Task: estimate the r²SCAN+SOC result for Hf3VN4 (space group P-6m2).
Answer: D(E) averaged from about 0.2 eV below to about 0.2 eV above EF 0.490 states/eV per atom

Q: What does PBEsol+SOC give for MoTeS4 (space group P2/m)?
A: The D(E) averaged from about 0.2 eV below to about 0.2 eV above EF is 0.756 states/eV per atom and the largest on-site spin moment is 0.001 Bohr magnetons.

Q: What does TASK give for bcc V (+1.5% strain along the [111] axis, no transverse cell relaxation)?
A: The D(E) averaged from about 0.2 eV below to about 0.2 eV above EF is 1.629 states/eV per atom, the avg. Fermi velocity vF is 4.244 10⁵ m/s, the Drude ħω_p (rms average over x, y and z) is 8.247 eV, the basal-plane Drude plasma energy ħω_p is 8.212 eV, the Drude plasma frequency for light polarized along c is 8.316 eV and the orientationally averaged ρλ figure of merit is 3.586 10⁻¹⁶ Ω m².
Measurements on unstrained V (Im-3m) find a plasma energy of 4.92 eV (from infrared Drude fit, optical), a plasma energy of 4.9 eV (295 K, Drude fit) and a plasma energy of 5.16 eV (Drude fit by eye to infrared optical constants).

Task: estimate the rev-vdW-DF2 result for FeNi3Al4 (space group P4/mmm) (+1.2% biaxial strain in the (100) plane).
Answer: D(E) averaged from about 0.2 eV below to about 0.2 eV above EF 0.587 states/eV per atom, strain energy 2.584 meV/atom and avg. in-plane stress (+ = tension) 2.974 GPa

Q: What does DFT-PBEsol give for TaTiC (space group Pmmn)?
A: The D(E) averaged from about 0.2 eV below to about 0.2 eV above EF is 0.590 states/eV per atom, the isotropic shear modulus μ (Hill approximation) is 75.97 GPa, the modulus of elasticity (Hill average) is 203.3 GPa, the Drude ħω_p (rms average over x, y and z) is 4.249 eV, the orientationally averaged ρλ figure of merit is 11.19 10⁻¹⁶ Ω m² and the isotropic Poisson ratio (VRH) is 0.338.

Task: estimate the hybrid DFT (HSE06) result for CdSc2Ag (space group P4/mmm) (constrained to the CdY2Ag lattice).
Answer: D(E) averaged from about 0.2 eV below to about 0.2 eV above EF 0.680 states/eV per atom and avg. Fermi velocity vF 5.019 10⁵ m/s

Q: What does hybrid DFT (HSE06) give for Zr3ZnAl2 (space group P4/mmm)?
A: The D(E) averaged from about 0.2 eV below to about 0.2 eV above EF is 0.677 states/eV per atom.

Q: What does TASK give for Ag3UO4 (space group I4/mmm) (remark: doubtful)?
A: The D(E) averaged from about 0.2 eV below to about 0.2 eV above EF is 0.270 states/eV per atom and the spin polarization ratio near the Fermi energy is 93.87 %.

Task: estimate the hybrid DFT (HSE06) result for Ta2SiGe (space group Amm2).
Answer: D(E) averaged from about 0.2 eV below to about 0.2 eV above EF 0.465 states/eV per atom

Q: What does DFT (LDA) give for WCu2Al (space group P4mm)?
A: The D(E) averaged from about 0.2 eV below to about 0.2 eV above EF is 0.363 states/eV per atom and the avg. Fermi velocity vF is 5.402 10⁵ m/s.

Task: estimate the DFT (r2SCAN) result for LiRh2Ga (space group Fm-3m).
Answer: D(E) averaged from about 0.2 eV below to about 0.2 eV above EF 0.619 states/eV per atom and avg. Fermi velocity vF 5.937 10⁵ m/s

Q: What does DFT-PBEsol give for Y3GeS2 (space group P-3m1)?
A: The D(E) averaged from about 0.2 eV below to about 0.2 eV above EF is 0.362 states/eV per atom, the Drude ħω_p (rms average over x, y and z) is 3.741 eV, the basal-plane Drude plasma energy ħω_p is 3.826 eV, the Drude plasma frequency for light polarized along c is 3.566 eV, the orientationally averaged ρλ figure of merit is 20.84 10⁻¹⁶ Ω m² and the product of resistivity and electron mean free path in the ab plane is 20.00 10⁻¹⁶ Ω m².

Q: What does hybrid DFT (HSE06) give for NiPdIn4 (space group P4/mmm)?
A: The D(E) averaged from about 0.2 eV below to about 0.2 eV above EF is 0.356 states/eV per atom.

Task: estimate the optPBE-vdW result for ordered Si2.5Ge1.5C (space group R3m).
Answer: D(E) averaged from about 0.2 eV below to about 0.2 eV above EF 0.126 states/eV per atom

Task: estimate the r²SCAN+D4 result for CaCu (space group Cmcm).
Answer: D(E) averaged from about 0.2 eV below to about 0.2 eV above EF 0.517 states/eV per atom, avg. Fermi velocity vF 5.653 10⁵ m/s, Drude ħω_p (rms average over x, y and z) 4.979 eV and orientationally averaged ρλ figure of merit 13.80 10⁻¹⁶ Ω m²

Task: estimate the DFT (r2SCAN) result for Ca4Ru (space group Pm-3m).
Answer: D(E) averaged from about 0.2 eV below to about 0.2 eV above EF 0.744 states/eV per atom

Q: What does HISS give for ordered Mg3Si0.5Sn0.5 (space group Amm2) (remark: doubtful: the k-mesh, or the interpolation on it, may be too coarse)?
A: The D(E) averaged from about 0.2 eV below to about 0.2 eV above EF is 0.258 states/eV per atom.

Task: estimate the optB88-vdW result for Ca3ZnAl3Ga2 (space group P-62m).
Answer: D(E) averaged from about 0.2 eV below to about 0.2 eV above EF 0.408 states/eV per atom

Task: estimate the DFT-PBEsol result for RuAu5 (space group Cmmm).
Answer: D(E) averaged from about 0.2 eV below to about 0.2 eV above EF 0.916 states/eV per atom, spin polarization ratio near the Fermi energy -3.49 %, isotropic shear modulus μ (Hill approximation) 32.35 GPa, modulus of elasticity (Hill average) 91.49 GPa, largest on-site spin moment 0.104 Bohr magnetons and isotropic Poisson ratio (VRH) 0.414

Q: What does MS-B86bl give for YPtInAl4 (space group P4/mmm)?
A: The D(E) averaged from about 0.2 eV below to about 0.2 eV above EF is 0.385 states/eV per atom.

Q: What does BEEF-vdW give for A15 V3Ir (uniaxial strain ε = -3% along [001])?
A: The D(E) averaged from about 0.2 eV below to about 0.2 eV above EF is 0.696 states/eV per atom, the strain energy is 16.46 meV/atom and the stress along the uniaxial loading direction (positive for tension) is -12.65 GPa.

Q: What does MS2 give for Y2NO (space group R-3m) (constrained to the Sc2NO lattice)?
A: The D(E) averaged from about 0.2 eV below to about 0.2 eV above EF is 0.188 states/eV per atom and the avg. Fermi velocity vF is 9.933 10⁵ m/s.

Q: What does hybrid DFT (HSE06) give for Hf5Cd (space group P4/mmm) (+2% strain along the [100] axis, no transverse cell relaxation)?
A: The D(E) averaged from about 0.2 eV below to about 0.2 eV above EF is 0.823 states/eV per atom, the strain energy is 5.339 meV/atom and the stress along the uniaxial loading direction (positive for tension) is 3.697 GPa.

Q: What does optB86b-vdW give for PtGe2 (space group Fm-3m)?
A: The D(E) averaged from about 0.2 eV below to about 0.2 eV above EF is 0.430 states/eV per atom and the avg. Fermi velocity vF is 7.427 10⁵ m/s.